Within DFT (LDA), Y3InAlN5 (space group Imm2) is found to have a calculated bandgap of 0.84 eV.
Within Stillinger-Weber (force field), Cd4S3Se (space group P3m1) is found to have an atomic volume of 25.5 Å³/atom.
TaNbMo3 (space group R3m) was studied in PET-OMat-S (machine-learned potential), where its atomic volume equals 16.7 Å³/atom.
Sc2Pt3Si2 (space group Pbam) was studied in DFT (PBE), where its cell length a equals 6.415 Å, its lattice constant b equals 8.741 Å, its c-axis lattice parameter equals 4.068 Å, its crystal density equals 10.65 g/cm³, its average nearest-neighbor distance equals 2.540 Å and its minimum atomic pair distance r_min equals 2.414 Å. Experiment gives it a = 6.349, b = 8.68, c = 4.032 Å (298 K, diffraction, on the paper's own axes).
The (110) surface of TiRhCoAl (space group P4mm) (4.2 Å film) was studied in revPBE (remark: doubtful: it includes the strain energy of another functional's geometry), where its surface energy σ equals 1.74 J/m².
Within DFT (PBEsol), the (100) surface of Ga2AlP3 (space group I-4m2) (7.7 Å thick layer) is found to have an average nearest-neighbor distance of 2.332 Å, a z_max − z_min of the slab's atomic positions of 6.243 Å and a minimum atomic pair distance r_min of 2.317 Å.
Within PBE+D3(BJ), an isolated sheet of SnCuO2 (space group P4mm) (4-layer stack) (remark: doubtful) is found to have a density of states within about 0.2 eV of the Fermi energy of 0.417 states/eV per atom.
Within MACE-MPA-0 (machine-learned potential), TiTa3NbC5 (space group R3m) is found to have an incompressibility of 341 GPa.